Calculated properties

Rb₃AuI₂ (Immm) | hybrid DFT (HSE06) | calculated least direct gap: 3.98 eV | calculated band gap with spin-orbit coupling: 3.91 eV | calculated least direct gap with spin-orbit coupling: 3.91 eV
C16 Zr₂Ni | DFT (r2SCAN) | volume: 18.3 Å³ per atom [lab value: volume 18.47 Å³/atom (diffraction)]
Zn₂MnWO₆ (P2₁/c) | r²SCAN+U | volume: 10.8 Å³ per atom
Pd6GaSb2 (P-62m) | DFT (r2SCAN) (remark: metallic, and in good metals electrons carry most of the heat) | bulk over shear modulus: 3.83 | longitudinal sound speed: 4.29 km/s | transverse sound speed: 1.89 km/s | mean sound speed: 2.13 km/s | Debye temperature: 249 K | minimum lattice thermal conductivity: 0.69 W/(m K)
Y₂NbRh₃ (R3̄m) | DFT (r2SCAN) | shear modulus: 58.8 GPa | Young's modulus: 156 GPa | Poisson ratio: 0.32 | density: 8.59 g/cm³ | hydrostatic bulk modulus: 146 GPa | universal anisotropy index: 0.88
Er2Fe2Si2C (C2/m) | DFT (r2SCAN) | electrons per atom (filled shells, Er 5d): 2.2 | electrons per atom (filled shells, Fe 3d): 6.9 | band centre from the Fermi level (filled shells, Fe 3d): -2.37 eV | electrons per atom (filled shells, Si 3p): 3.0 | band centre from the Fermi level (filled shells, Si 3p): -3.26 eV | electrons per atom (filled shells, C 2p): 3.3
CsYAs₂S₇ (C2) | r²SCAN+rVV10 | nearest neighbours (As–S): 2.14 Å | nearest neighbours (Y–S): 2.74 Å | nearest neighbours (Cs–S): 3.57 Å
Y₅Mo₂C₇ (Cmmm) | DFT (r2SCAN) (remark: metallic, and in good metals electrons carry most of the heat) | bulk over shear modulus: 1.81 | longitudinal sound speed: 6.65 km/s | transverse sound speed: 3.75 km/s | mean sound speed: 4.17 km/s | Debye temperature: 508 K | minimum lattice thermal conductivity: 1.3 W/(m K)
Sc₃Rh₇P₄ (C2/m) | DFT (r2SCAN) | states at the Fermi level: 0.54 per eV per atom
Li₂PaBr₆ (P3̄1m) | r²SCAN+rVV10 shifted to the HSE06 gap | refractive index at 589 nm (across c): 1.86 | refractive index at 589 nm (along c): 1.82
Bi2Ge2Se5 (P-3m1) | hybrid DFT (HSE06) | calculated least direct gap: 0.79 eV | calculated band gap with spin-orbit coupling: 0.38 eV | calculated least direct gap with spin-orbit coupling: 0.38 eV
Ca₂LaPd (Pnma) | DFT (r2SCAN) | plasma frequency: 1.70 eV | rms Fermi velocity: 1.90 ×10⁵ m/s | resistivity times mean free path: 35.9 ×10⁻¹⁶ Ω m² | lowest plasma frequency: 1.64 eV | highest plasma frequency: 1.75 eV | resistivity times mean free path along best axis: 32.5 ×10⁻¹⁶ Ω m²
Ba4Sb2F (I4/mmm) | r²SCAN+rVV10 | states at Fermi level with spin-orbit coupling: 0.73 per eV per atom
Ba₂SrRuO₆ (Fm3̄m) | DFT (r2SCAN) | colour CIELAB (L*): 54 | colour CIELAB (a*): 5 | colour CIELAB (b*): -10 | colour CIELAB (C*): 12
Ba₆PdN₂ (C2/m) | r²SCAN+rVV10 | plasma frequency: 1.36 eV | rms Fermi velocity: 2.71 ×10⁵ m/s | resistivity times mean free path: 76.8 ×10⁻¹⁶ Ω m² | lowest plasma frequency: 1.08 eV | highest plasma frequency: 1.52 eV | resistivity times mean free path along best axis: 61.1 ×10⁻¹⁶ Ω m²
MgCrRh₆ (P4/mmm) | DFT (r2SCAN) | bulk modulus: 215 GPa